{"compound": "tetravanadium heptoxide", "space_group": "P-1, no. 2", "method": "DFT (PBE)", "E_f [eV atom⁻¹]": -2.33, "experiment": "formation enthalpy = -635 kcal/mol (298 K)"}
{"compound": "lanthanum calcium oxyborate", "space_group": "Cm, no. 8", "method": "r2SCAN+D3", "E_f [eV atom⁻¹]": -3.25}
{"compound": "cubic Laves phase Ir2Y", "method": "r2SCAN+D4", "E_f [eV atom⁻¹]": -0.86, "experiment": "formation enthalpy = -178 kJ/mol (give or take 0.029, by direct-synthesis calorimetry)"}
{"compound": "delafossite AgInO2", "space_group": "R-3m", "method": "RPBE", "E_f [eV atom⁻¹]": -0.93}